First-principles data

Within DFT (PBEsol), CoRuCu10 (Pm) (remark: doubtful) is found to have a magnetic moment per atom of 0.12 μB/atom.
Within HSE12s, trigonal NbMo₅N₃ (P3m1) is found to have a mean density of states in a window of roughly ±0.2 eV centred on EF of 0.371 states/eV per atom.
Within DFT-LDA, monoclinic MnO₄ (P2/m) (alternating spin-up and spin-down (100) planes) (remark: doubtful: it includes the strain energy of another functional's geometry) is found to have a ΔE vs. FM start of -82.32 meV per Mn atom.
trigonal MnAs₂O₆ (P3̄1m) (collinear up-up-down state) was studied in AM05+U, where its magnetic moment per atom equals 0.19 μB/atom.
SrPdF5 (Immm) was studied in DFT (PBEsol), where its ΔHf equals -2.42 eV atom⁻¹.
orthorhombic CrIn₂Se₂S₂ (Imma) (spin-restricted) was studied in DFT (PBEsol), where its atomic volume equals 22.0 Å3/atom.
CrVO4-type GaPO₄ (Cmcm) was studied in evGW0@r2SCAN, where its calculated Eg (direct) equals 6.778 eV. Measurements on GaPO4 (P3121) find a band gap of 7.1 eV.
Within mBEEF, cubic RhPdIn₂ (Pm3̄m) is found to have a mean density of states in a window of roughly ±0.4 eV centred on EF of 0.482 states/eV per atom.